Q: What does r²SCAN give for ordered Ga0.75Al0.25P0.25As0.75 (Pmm2) (ε = +1.5% along [010], all other strain components zero) (remark: without LO-TO splitting)?
A: The highest phonon wavenumber at q = 0 (without LO–TO splitting) is 413 cm-1.

Task: estimate the r²SCAN result for Ga3BNAs3 (Pmm2) (remark: without LO-TO splitting).
Answer: highest phonon wavenumber at q = 0 (without LO–TO splitting) 614 cm-1

Q: What does HSE06 give for ordered AlP0.6As0.4 (R3m) (remark: without LO-TO splitting)?
A: The highest phonon wavenumber at q = 0 (without LO–TO splitting) is 467 cm-1.

Q: What does HSE06 give for Al3Ga2Zr (P-4m2) (remark: without LO-TO splitting)?
A: The highest phonon wavenumber at q = 0 (without LO–TO splitting) is 337 cm-1.

Q: What does HISS give for FeAsTe (P21/c) (-3% uniaxial strain along [010]) (remark: without LO-TO splitting)?
A: The highest phonon wavenumber at q = 0 (without LO–TO splitting) is 368 cm-1.

Q: What does PET-OMat-S+D3(BJ) (machine-learned potential) give for CsLi5Bi2 (P3m1) (remark: without LO-TO splitting)?
A: The highest phonon wavenumber at q = 0 (without LO–TO splitting) is 443 cm-1.

Task: estimate the EAM (force field) result for TiAl3-type Ni3Ta (biaxial ε∥ = -1.2%, (100) plane) (remark: without LO-TO splitting).
Answer: highest phonon wavenumber at q = 0 (without LO–TO splitting) 300 cm-1

Task: estimate the r²SCAN result for BRe (Pnma) (remark: without LO-TO splitting).
Answer: highest phonon wavenumber at q = 0 (without LO–TO splitting) 732 cm-1

Task: estimate the SevenNet-0 (machine-learned potential) result for ordered Ga0.4Al0.6As (Cm) (remark: without LO-TO splitting).
Answer: highest phonon wavenumber at q = 0 (without LO–TO splitting) 320 cm-1

Task: estimate the MACE-MPA-0 (machine-learned potential) result for AlGaN3Sc (Imm2) (remark: without LO-TO splitting).
Answer: highest phonon wavenumber at q = 0 (without LO–TO splitting) 592 cm-1

Task: estimate the PBEsol result for NbP2Zr (R3m) (remark: without LO-TO splitting).
Answer: highest phonon wavenumber at q = 0 (without LO–TO splitting) 403 cm-1

Q: What does MACE-MPA-0 (machine-learned potential) give for C3Si2Ta (P6_3mc) (remark: without LO-TO splitting)?
A: The highest phonon wavenumber at q = 0 (without LO–TO splitting) is 743 cm-1.

Q: What does r2SCAN+D3(BJ)-ATM give for zinc silicate phase II (pressure: 9 GPa) (remark: without LO-TO splitting)?
A: The highest phonon wavenumber at q = 0 (without LO–TO splitting) is 979 cm-1.

Q: What does PBEsol give for Ca3Cu2Zn2P4 (P-3m1) (-4.5% uniaxial strain along [0001], other dimensions held) (remark: without LO-TO splitting)?
A: The highest phonon wavenumber at q = 0 (without LO–TO splitting) is 330 cm-1.

Task: estimate the r²SCAN result for Ge2Si2C (R3m) (+1.2% biaxial strain in the (0001) plane) (remark: without LO-TO splitting).
Answer: highest phonon wavenumber at q = 0 (without LO–TO splitting) 783 cm-1

Task: estimate the r²SCAN result for CsGeI6Sb (P312) (pressure: 3 GPa) (remark: without LO-TO splitting).
Answer: highest phonon wavenumber at q = 0 (without LO–TO splitting) 173 cm-1

Q: What does r2SCAN+D3(BJ) give for C3IN (P2_1/m) (pressure: 6 GPa) (remark: without LO-TO splitting)?
A: The highest phonon wavenumber at q = 0 (without LO–TO splitting) is 2301 cm-1.

Q: What does SevenNet-0 (machine-learned potential) give for ordered Zr0.5Ti0.5Fe2 (F-43m) (remark: without LO-TO splitting)?
A: The highest phonon wavenumber at q = 0 (without LO–TO splitting) is 320 cm-1.

Task: estimate the PBEsol result for C2Ge2Si3 (R3m) (pressure: 2 GPa) (remark: without LO-TO splitting).
Answer: highest phonon wavenumber at q = 0 (without LO–TO splitting) 777 cm-1

Q: What does vdW-DF-cx give for nickel dioxide (NiO2) (P6_3mc) (remark: doubtful: it relaxed to a cell whose proportions differ from the given one's by over 8%; without LO-TO splitting)?
A: The highest phonon wavenumber at q = 0 (without LO–TO splitting) is 659 cm-1.

Q: What does MACE-MPA-0 (machine-learned potential) give for Hf2P3Si (P-4m2) (remark: without LO-TO splitting)?
A: The highest phonon wavenumber at q = 0 (without LO–TO splitting) is 284 cm-1.

Task: estimate the PET-OMAD-S (machine-learned potential) result for nickel monosilicide (NiSi) (P2_13) (at the lattice parameters of NiGe) (remark: without LO-TO splitting).
Answer: highest phonon wavenumber at q = 0 (without LO–TO splitting) 300 cm-1
In the lab, NiSi (Pnma) shows a highest zone-centre phonon of 398 cm⁻¹ (film, Raman scattering at room temperature).

Q: What does LDA give for manganese monosilicide (MnSi) (Pm-3m) (remark: without LO-TO splitting)?
A: The highest phonon wavenumber at q = 0 (without LO–TO splitting) is 365 cm-1.
Measurements on MnSi (P213) find a highest zone-centre phonon of 452 cm⁻¹ (single crystal, 17 K, Raman scattering).

Task: estimate the PET-OMat-S (machine-learned potential) result for Na2LiAlI4 (I4/mmm) (remark: without LO-TO splitting).
Answer: highest phonon wavenumber at q = 0 (without LO–TO splitting) 195 cm-1